First-principles data

2H epsilon-gallium(II) selenide by HSE06+D3(BJ) → theoretical widest gap near the Fermi level 1.843 eV, theoretical gap between filled and empty levels 1.843 eV [experiment: band gap 2.0 eV (300 K)]
tetragonal K2CdGeSe4 (space group I-42m, tetragonal), (100) surface plane, 11.9 Å film by mBEEF → ionization potential 6.13 eV
rhombohedral Nb2V3Al (space group R-3m, rhombohedral), neutral niobium-on-aluminum antisite (Nb_Al), 24-atom cell by r2SCAN+rVV10 → density of states within about 0.4 eV of the Fermi level 0.994 states/eV per atom
trigonal Ga2TeSe (space group P3m1, trigonal), neutral missing gallium atom (v_Ga) (site 6 of 6), 36-atom cell, from the pure elements by HSE06+D3(BJ) (remark: doubtful: it includes the strain energy of another functional's geometry) → defect formation energy 2.42 eV
trigonal IrAg2CuAl4 (space group P3m1, trigonal), (11-20) surface plane, 8.4 Å film by r²SCAN (remark: doubtful: the cells may differ in a second way, such as a distortion that only some of them made, so their differences needn't come from the stated change) → density of states within about 0.2 eV of the Fermi level 0.317 states/eV per atom
orthorhombic rubidium hydrogen sulfide (space group Cmcm, orthorhombic), neutral sulfur interstitial (S_i), 24-atom cell, from the pure elements by LAK (remark: doubtful: it includes the strain energy of another functional's geometry) → defect formation energy 0.42 eV
NaCdAs (space group Pnma), (001) surface, 4.0 Å film by PET-MAD-S 1.6 (machine-learned potential) → surface energy 0.45 J/m²
monoclinic Pd5Te (space group C2/m, monoclinic) by r²SCAN → density of states within about 0.4 eV of the Fermi level 0.558 states/eV per atom
triclinic La26As13Te11Br2 (space group P1, triclinic), close pair by LDA → density of states within about 0.4 eV of the Fermi level 0.486 states/eV per atom
trigonal In3Al3P2As4 (space group P3m1, trigonal), silicon atom occupying a phosphorus lattice site (Si_P) (next to 4 Al), 1 in 6 by r²SCAN (remark: doubtful) → substitution energy 2.31 eV
tetragonal Hg2ZnSTe2 (space group I-4m2, tetragonal) by Stillinger-Weber (force field) → shear modulus (Hill average) 17.27 GPa, Young's modulus (Hill average) 46.54 GPa, elastic constant C11 72.32 GPa, elastic constant C12 35.62 GPa, elastic constant C13 42.99 GPa, elastic constant C33 71.04 GPa
wurtzite magnesium sulphide (space group P63mc, hexagonal) by r2SCAN+D4 → theoretical smallest direct gap 4.141 eV
monoclinic Sr2Bi2O2S3 (space group C2/m, monoclinic), (010) surface plane, 7.9 Å film by SCAN+rVV10 → theoretical smallest direct gap 2.354 eV
Hf2IrRhCo2Ga2 (space group P-4m2) by PET-OMat-S (machine-learned potential) → volume 14.9 Å³ per atom
Fe2CoB2 (space group P4/mbm) by PBEsol+DMFT → theoretical band gap 0.00 eV
hexagonal Zr3RhCu2Al3 (space group P-62m, hexagonal) by GGA-PBEsol → bulk modulus 141 GPa
orthorhombic Ta3VPt8Ni4 (space group I222, orthorhombic) by r²SCAN → energy of formation -0.58 eV per atom
cubic CaFe3O4 (space group Pm-3m, cubic) by r²SCAN (remark: doubtful: the run may have ended in a false, metastable or unconverged electronic or spin state) → density of states within about 0.4 eV of the Fermi level 0.587 states/eV per atom, spin polarisation near the Fermi level -99.85 %
LuAgSn, (10-10) surface slab, about 8 Å thick, with Li for the outermost Ag by GGA-PBEsol → mean distance to the nearest neighbour 2.862 Å, height between the outermost atoms 7.442 Å, distance from a replaced site to the nearest atom of the rest of the film 2.851 Å
monoclinic ZrHgS2 (space group C2/c, monoclinic), (100) surface plane, 9.3 Å film by GGA-PBEsol → mean distance to the nearest neighbour 2.633 Å, distance between the film's outermost nuclei 7.570 Å, shortest distance between two atoms 2.440 Å
orthorhombic MgRhIn2 (space group Cmcm, orthorhombic), neutral missing indium atom (v_In), 24-atom cell, from the pure elements by BEEF-vdW (remark: doubtful: it includes the strain energy of another functional's geometry) → defect formation energy 0.75 eV
Ru2Co (space group P-6m2), (11-20) surface, 6.6 Å film by r2SCAN+rVV10 → density of states within about 0.2 eV of the Fermi level 1.042 states/eV per atom, spin polarisation near the Fermi level 2.02 %, largest spin moment on one atom 2.135 μB
trigonal Nb4Pt4S15Br (space group P3m1, trigonal) by HSE06+D3(BJ) → density of states within about 0.4 eV of the Fermi level 0.249 states/eV per atom
cubic TiMnFeCo (space group F-43m, cubic), (110) surface plane, 6.1 Å film by vdW-DF-C09 (remark: doubtful) → work function 4.41 eV